First-principles data

Calculations on PdAlTe2 (space group R-3m) with r²SCAN+rVV10 yield a formation energy of -0.37 eV per atom. Experiment gives ZrCo (Pm-3m) a formation enthalpy of -71.6 kJ/mol (298 K, direct synthesis calorimetry). Calculations on B2 ZrCo (treated as non-magnetic) with r²SCAN+rVV10 yield a formation energy of -0.13 eV per atom.